Calculated properties

When monoclinic Ta₅NbN₃ (Cm) (under biaxial strain of +1% in the (001) plane) is calculated with GGA-PBE, the calculated band gap is 0.00 eV.
We ran PBE+D3(BJ) on trigonal HfAsI (P3m1) (under biaxial strain of +2% in the (0001) plane) and found that its static dielectric constant is 19.8.
We ran GGA-PBEsol on hexagonal AgZn (P-6m2) and found that its bulk modulus is 109 GPa.
As measured, unstrained NbO2 (I41/a) has a volume of 11.69 Å³/atom (diffraction). When monoclinic NbO₂ (C2/m) (under biaxial strain of +1.2% in the (100) plane) is calculated with GGA-PBEsol, the volume is 13.4 Å³/atom.
We ran GGA-PBEsol on monoclinic Mn₂OS (P2₁/m) (biaxially strained by -2.4% in the (100) plane, cell otherwise fixed) and found that its net magnetic moment is 0.00 μB/atom.
When unstrained SmS (semiconducting, Fm-3m) is measured, the band gap is 0.2 eV (4f-5d separation). When cubic SmS (Fm-3m) (uniaxial strain ∥ [110]: -2%) is calculated with WC, the calculated band gap is 0.00 eV.
We ran PBE+D3(BJ) on monoclinic Mo₃ReS₄Se₄ (Pm) (under biaxial strain of -1.2% in the (001) plane) and found that its density of states within about 0.4 eV of the Fermi level is 0.233 states/eV per atom, its energy relative to the unstrained cell is 3.635 meV/atom and its mean in-plane stress, positive in tension is -2.586 GPa.
When orthorhombic TaNbP₂ (Pmm2) is calculated with GGA-PBE, the lowest optical phonon at the zone centre (negative if imaginary) is 121.1 cm⁻¹.
We ran HSE06@PBE on orthorhombic Na₂Si₂O₅ (Ccc2) (biaxially strained by +1% in the (001) plane, cell otherwise fixed) and found that its calculated band gap is 6.20 eV.
When tetragonal Ba₂RuTaO₆ (P4/mmm) (under biaxial strain of +3% in the (001) plane) is calculated with WC, the net magnetic moment is 0.13 μB/atom.
We ran GGA-PBEsol on orthorhombic InB₂AlP₄ (Amm2) (+2% [001] uniaxial strain, lateral dimensions fixed) (remark: doubtful: the gap is so narrow that the bands may be inverted) and found that its mean electron effective mass is 0.49 m_e.
When unstrained SiC (3C (zinc blende), F-43m) is measured, the highest zone-centre phonon is 797.5 cm⁻¹ (292 K, FTIR reflectance). We ran GGA-PBEsol on 4H-SiC (P6₃mc) (under biaxial strain of +0.5% in the (10-10) plane) (remark: without LO-TO splitting) and found that its highest zone-center phonon frequency is 896 cm-1.
We ran GGA-PBE on WTiO4 (Cmmm) (+1.5% uniaxial strain along [001]) and found that its volume is 11.1 Å³/atom.
When monoclinic TiTa₂W₂Cr (C2/m) is calculated with SevenNet-l3i5 (machine-learned potential), the volume is 16.4 Å³/atom.
When CoInNi (P3m1) (on the lattice of CoAgNi) is calculated with GGA-PBEsol, the mean distance to the nearest neighbour is 2.476 Å and the mean distance from the In site to its 12 nearest neighbours is 2.668 Å.
We ran PET-MAD-S 1.6+D3(BJ) (machine-learned potential) on Ag2LiCl2Br (P3m1) (+3% biaxial strain in the (0001) plane) and found that its volume is 21.0 Å³/atom.
When cubic Hf₄Co₇Ge₆ (Im-3m) (in the unit cell of Ti₄Co₇Ge₆) is calculated with LDA, the density of states within about 0.4 eV of the Fermi level is 0.421 states/eV per atom.
We ran r²SCAN+rVV10 on tetragonal MnFeSe₂ (P-4m2) (remark: doubtful) and found that its volume is 18.5 Å³/atom.
We ran PBE0@PBE on monoclinic Y₄PO₄Cl (C2/m) and found that its calculated band gap is 2.23 eV.
When monoclinic SiGe (Cm) is calculated with GGA-PBEsol, the calculated smallest direct gap is 0.898 eV.
We ran GGA-PBEsol on orthorhombic Ta₂AsP (Imm2) (under biaxial strain of +1.6% in the (100) plane) and found that its volume is 16.6 Å³/atom.
When WTi3O8 (C2/m) (+1.5% biaxial strain in the (010) plane) is calculated with GGA-PBE, the volume is 11.2 Å³/atom.
We ran MACE-MPA-0 (machine-learned potential) on monoclinic SnGeBi₂Sb₂Se₈ (P2) (remark: without LO-TO splitting) and found that its highest zone-center phonon frequency is 179 cm-1.
Experimentally, CdS (F-43m) has a volume of 24.81 Å³/atom (diffraction). We ran PET-OMat-S (machine-learned potential) on rocksalt CdS (Fm-3m) and found that its volume is 20.8 Å³/atom.
We ran PBE+D3(BJ) on CaSrGe2O6 (P4/mmm) (remark: without LO-TO splitting) and found that its highest zone-center phonon frequency is 732 cm-1.
When cubic TaCo (Pm-3m) is calculated with GGA-PBEsol (remark: not the ground state), the mean Fermi velocity is 2.585 10⁵ m/s and the largest spin moment on one atom is 1.149 μB.
We ran PET-OMAD-S (machine-learned potential) on V5HfCN5 (P3m1) (remark: without LO-TO splitting) and found that its highest zone-center phonon frequency is 699 cm-1.
We ran GGA-PBEsol on tetragonal TiRhAl₂ (I4/mmm) and found that its density of states within about 0.2 eV of the Fermi level is 0.893 states/eV per atom, its mean Fermi velocity is 2.197 10⁵ m/s, its spin polarisation near the Fermi level is 77.56 % and its largest spin moment on one atom is 0.870 μB.
In the lab, MgMn6Sn6 (P6/mmm) shows an ordered moment of 2.32 μB (powder, for Mn, 2 K, neutron diffraction). We ran GGA-PBEsol on hexagonal MgMn₆Sn₆ (P6/mmm) and found that its density of states within about 0.4 eV of the Fermi level is 0.606 states/eV per atom, its spin polarisation near the Fermi level is -29.88 % and its largest spin moment on one atom is 2.291 μB.
We ran GGA-PBEsol on monoclinic KCuH₂O₂ (Pm) and found that its volume is 11.6 Å³/atom.
When a two-dimensional (2D) nanosheet of MnFeSSe is calculated with LDA (remark: doubtful), the density of states within about 0.2 eV of the Fermi level is 0.709 states/eV per atom, the spin polarisation near the Fermi level is -34.71 % and the largest spin moment on one atom is 1.989 μB.
When unstrained NbAs (I41md) is measured, the band gap is 0 eV (metallic, no gap). We ran HSE03 on tetragonal NbAs (I4₁md) (under biaxial strain of -1.5% in the (100) plane) and found that its calculated band gap is 0.00 eV.